## Ag11CuSn4 (Pm, no. 6), (001) plane strained biaxially by -1%
DFT-PBE results
cell parameter a: 5.166 angstrom
b-axis lattice constant: 4.747 angstrom
c-axis lattice parameter: 12.33 angstrom
ρ_calc: 9.475 g/cm^3
average distance from each atom to its closest neighbor: 2.925 angstrom
min. Ag–1NN distance: 2.877 angstrom

## CuZnS2 (P3m1, no. 156)
DFT-PBEsol results
cell parameter a: 3.668 angstrom
c-axis lattice parameter: 6.172 angstrom
ρ_calc: 4.457 g/cm^3
average distance from each atom to its closest neighbor: 2.259 angstrom
min. Zn–1NN distance: 2.289 angstrom
largest Zn–ligand distance in the first coordination shell: 2.307 angstrom

## L21 Ni2MnGa, (111) plane strained biaxially by +3%
DFT-PBEsol results
cell parameter a: 5.800 angstrom
ρ_calc: 8.252 g/cm^3
average distance from each atom to its closest neighbor: 2.435 angstrom
min. Ga–1NN distance: 2.432 angstrom
largest Ga–ligand distance in the first coordination shell: 2.537 angstrom
εzz (z normal to the (111) plane): -1.420 %
lab value: unstrained Ni2MnGa (L21, Fm-3m): density 8.13 g/cm³ (293 K, X-ray density from cell 5.827 A, X-ray diffraction); unstrained Ni2MnGa (L2_1 austenite, Fm-3m): a = 5.82 Å

## ordered PbS0.375Se0.625 (Pm, no. 6), (001) plane strained biaxially by +0.8%
rev-vdW-DF2 results
cell parameter a: 4.340 angstrom
b-axis lattice constant: 8.678 angstrom
c-axis lattice parameter: 12.20 angstrom
ρ_calc: 7.767 g/cm^3
average distance from each atom to its closest neighbor: 2.998 angstrom
min. Pb–1NN distance: 2.953 angstrom

## ordered Hf0.5Zr0.5O2 (Pc, no. 7), (001) plane strained biaxially by -2.4%
DFT (r2SCAN) results
cell parameter a: 4.946 angstrom
b-axis lattice constant: 4.923 angstrom
c-axis lattice parameter: 5.340 angstrom
ρ_calc: 8.525 g/cm^3
average distance from each atom to its closest neighbor: 2.042 angstrom
min. O–1NN distance: 2.007 angstrom

## LaGdO2S (P3m1, no. 156)
DFT-PBE results
cell parameter a: 3.971 angstrom
c-axis lattice parameter: 6.816 angstrom
ρ_calc: 6.425 g/cm^3
average distance from each atom to its closest neighbor: 2.466 angstrom

## SnWO5 (Amm2, no. 38)
DFT-PBEsol results
cell parameter a: 3.809 angstrom
b-axis lattice constant: 3.793 angstrom
c-axis lattice parameter: 13.55 angstrom
ρ_calc: 6.491 g/cm^3
average distance from each atom to its closest neighbor: 1.897 angstrom

## AlBN2 (P-6m2, no. 187)
rev-vdW-DF2 results
cell parameter a: 2.879 angstrom
c-axis lattice parameter: 6.922 angstrom
ρ_calc: 2.200 g/cm^3
average distance from each atom to its closest neighbor: 1.662 angstrom

## ordered PbZr0.5Ti0.5O3 (P4mm, no. 99)
DFT-PBE results
cell parameter a: 5.660 angstrom
c-axis lattice parameter: 4.472 angstrom
ρ_calc: 7.528 g/cm^3
average distance from each atom to its closest neighbor: 2.042 angstrom
min. O–1NN distance: 1.742 angstrom
largest O–ligand distance in the first coordination shell: 2.106 angstrom

## MgNi3Si2O8 (P-3m1)
PBE+U results
cell parameter a: 5.965 angstrom
c-axis lattice parameter: 4.813 angstrom

## Co3NiGe4 (R3), +1.6% biaxial strain in the (0001) plane
DFT-PBEsol results
cell parameter a: 6.582 angstrom
c-axis lattice parameter: 7.870 angstrom
ρ_calc: 8.876 g/cm^3
average distance from each atom to its closest neighbor: 2.376 angstrom
min. Co–1NN distance: 2.377 angstrom
largest Co–ligand distance in the first coordination shell: 2.906 angstrom

## ordered Hf0.5Zr0.5GeO4 (I-4m2, no. 119)
DFT-PBEsol results
cell parameter a: 6.678 angstrom
c-axis lattice parameter: 6.253 angstrom
ρ_calc: 6.467 g/cm^3
average distance from each atom to its closest neighbor: 1.811 angstrom
min. Ge–1NN distance: 1.749 angstrom
largest Ge–ligand distance in the first coordination shell: 1.751 angstrom

## hafnium mononitride (P63/mmc, no. 194), at a pressure of 5 GPa
DFT-PBEsol results
cell parameter a: 3.102 angstrom
c-axis lattice parameter: 5.349 angstrom
ρ_calc: 14.34 g/cm^3
average distance from each atom to its closest neighbor: 2.235 angstrom
min. Hf–1NN distance: 2.235 angstrom
largest Hf–ligand distance in the first coordination shell: 2.235 angstrom
lab value: HfN (cubic, Fm-3m) at ambient pressure: density 13.9 g/cm³

## CrVO4-type PVO4 (Cmcm), no spin
DFT (r2SCAN) results
cell parameter a: 5.466 angstrom
b-axis lattice constant: 7.866 angstrom
c-axis lattice parameter: 5.621 angstrom
ρ_calc: 4.010 g/cm^3
average distance from each atom to its closest neighbor: 1.597 angstrom
lab value: PVO4 (Cmcm): a = 5.232, b = 7.774, c = 6.285 Å (diffraction, on the paper's own axes)

## CoTiNi2Ge4 (Pm), +2% biaxial strain in the (100) plane
DFT-PBEsol results
cell parameter a: 5.311 angstrom
b-axis lattice constant: 3.655 angstrom
c-axis lattice parameter: 5.850 angstrom
ρ_calc: 7.527 g/cm^3
average distance from each atom to its closest neighbor: 2.384 angstrom
min. Co–1NN distance: 2.345 angstrom

## BiRuO3 (P4mm, no. 99)
DFT-PBEsol results
cell parameter a: 4.037 angstrom
c-axis lattice parameter: 3.849 angstrom
ρ_calc: 9.479 g/cm^3
average distance from each atom to its closest neighbor: 2.058 angstrom

## ordered Ge0.125Si0.875C (P3m1, no. 156), under uniaxial strain of -2.25% in the [0001] direction
DFT-PBE results
cell parameter a: 3.120 angstrom
c-axis lattice parameter: 19.94 angstrom
ρ_calc: 3.608 g/cm^3
average distance from each atom to its closest neighbor: 1.877 angstrom
min. Si–1NN distance: 1.866 angstrom
largest Si–ligand distance in the first coordination shell: 1.900 angstrom

## CdCoAs2O7 (C2/c, no. 15)
PBE+U results
cell parameter a: 14.10 angstrom
b-axis lattice constant: 5.330 angstrom
c-axis lattice parameter: 9.285 angstrom
lattice parameter β (conventional cell): 99.10 °

## MgBe2P2 (P-3m1)
DFT (LDA) results
cell parameter a: 3.601 angstrom
c-axis lattice parameter: 6.129 angstrom
ρ_calc: 2.516 g/cm^3
average distance from each atom to its closest neighbor: 2.274 angstrom
min. Be–1NN distance: 2.182 angstrom
largest Be–ligand distance in the first coordination shell: 2.205 angstrom
lab value: a = 3.65, c = 6.222 Å (Guinier X-ray powder diffraction)

## SnSSe (R3m)
DFT-PBE results
cell parameter a: 7.648 angstrom
c-axis lattice parameter: 18.69 angstrom
ρ_calc: 4.835 g/cm^3
average distance from each atom to its closest neighbor: 2.654 angstrom

## InGaAl2AsP2Sb (Pm)
DFT-PBEsol results
cell parameter a: 7.080 angstrom
b-axis lattice constant: 4.090 angstrom
c-axis lattice parameter: 13.59 angstrom
ρ_calc: 4.260 g/cm^3
average distance from each atom to its closest neighbor: 2.442 angstrom
lattice parameter β (conventional cell): 100.0 °

## rock-salt lanthanum phosphide
DFT-PBEsol results
cell parameter a: 5.977 angstrom
ρ_calc: 5.285 g/cm^3
average distance from each atom to its closest neighbor: 2.988 angstrom
min. P–1NN distance: 2.988 angstrom
largest P–ligand distance in the first coordination shell: 2.988 angstrom
lab value: a = 6.035 Å (B1), density 5.22 g/cm³

## NiAgIn (P3m1, no. 156), under uniaxial strain of -2% in the [1-100] direction
DFT-PBEsol results
cell parameter a: 4.381 angstrom
c-axis lattice parameter: 5.539 angstrom
ρ_calc: 9.980 g/cm^3
average distance from each atom to its closest neighbor: 2.669 angstrom
min. Ni–1NN distance: 2.647 angstrom
largest Ni–ligand distance in the first coordination shell: 3.280 angstrom

## Mn2Fe2Co (Cm), +3.6% biaxial strain in the (001) plane
DFT-PBEsol results
remark: doubtful
cell parameter a: 8.358 angstrom
b-axis lattice constant: 2.502 angstrom
c-axis lattice parameter: 5.978 angstrom
ρ_calc: 8.753 g/cm^3
average distance from each atom to its closest neighbor: 2.417 angstrom
min. Fe–1NN distance: 2.418 angstrom

## Mn3Ir2Al3 (P-6m2, no. 187), under uniaxial strain of +1% in the [0001] direction
DFT-PBE results
cell parameter a: 4.246 angstrom
c-axis lattice parameter: 7.881 angstrom
ρ_calc: 8.505 g/cm^3
average distance from each atom to its closest neighbor: 2.517 angstrom
min. Al–1NN distance: 2.451 angstrom
largest Al–ligand distance in the first coordination shell: 2.809 angstrom

## Lu5Co19B6 (P6/mmm, no. 191)
DFT-PBE results
cell parameter a: 4.959 angstrom
c-axis lattice parameter: 16.54 angstrom

## lead(II) telluride (P63/mmc, no. 194), (0001) plane strained biaxially by -4.5%
DFT-PBE results
cell parameter a: 4.364 angstrom
c-axis lattice parameter: 8.282 angstrom
ρ_calc: 8.140 g/cm^3
average distance from each atom to its closest neighbor: 3.261 angstrom
min. Pb–1NN distance: 3.261 angstrom
largest Pb–ligand distance in the first coordination shell: 3.261 angstrom
lab value: unstrained PbTe (rock salt, Fm-3m): density 8.164 g/cm³

## SnGeSi2O8 (P2/m), +2.4% biaxial strain in the (001) plane
DFT-PBE results
cell parameter a: 4.547 angstrom
b-axis lattice constant: 2.962 angstrom
c-axis lattice parameter: 8.716 angstrom
ρ_calc: 5.314 g/cm^3
average distance from each atom to its closest neighbor: 1.857 angstrom
min. Ge–1NN distance: 1.933 angstrom

## hetaerolite (zinc manganite), under uniaxial strain of +1.2% in the [001] direction
DFT-PBEsol results
remark: not the ground state
cell parameter a: 5.675 angstrom
c-axis lattice parameter: 9.403 angstrom
ρ_calc: 5.248 g/cm^3
average distance from each atom to its closest neighbor: 1.925 angstrom
min. O–1NN distance: 1.917 angstrom
largest O–ligand distance in the first coordination shell: 1.975 angstrom
lab value: unstrained ZnMn2O4 (I41/amd): a = 5.716, c = 9.227 Å (powder, 300 K, time-of-flight neutron diffraction); unstrained ZnMn2O4 (hetaerolite, I41/amd): density 5.2 g/cm³

## NaAgO (I4/mmm, no. 139), under uniaxial strain of -1% in the [001] direction
DFT-PBE results
cell parameter a: 9.575 angstrom
c-axis lattice parameter: 4.646 angstrom
ρ_calc: 4.580 g/cm^3
average distance from each atom to its closest neighbor: 2.169 angstrom
min. Na–1NN distance: 2.343 angstrom
largest Na–ligand distance in the first coordination shell: 2.400 angstrom
lab value: unstrained NaAgO (I4/mmm): a = 9.52, c = 4.617 Å (diffraction)

## SrNbO3 (P4/mbm, no. 127), under uniaxial strain of +1.6% in the [001] direction
DFT (LDA) results
cell parameter a: 5.575 angstrom
c-axis lattice parameter: 4.075 angstrom
ρ_calc: 5.993 g/cm^3
average distance from each atom to its closest neighbor: 2.130 angstrom
min. Nb–1NN distance: 1.997 angstrom
largest Nb–ligand distance in the first coordination shell: 2.037 angstrom

## Co4GeTi (P-6m2)
DFT-PBE results
cell parameter a: 4.049 angstrom
c-axis lattice parameter: 4.984 angstrom
ρ_calc: 8.360 g/cm^3
average distance from each atom to its closest neighbor: 2.387 angstrom
min. Ge–1NN distance: 2.338 angstrom
largest Ge–ligand distance in the first coordination shell: 2.648 angstrom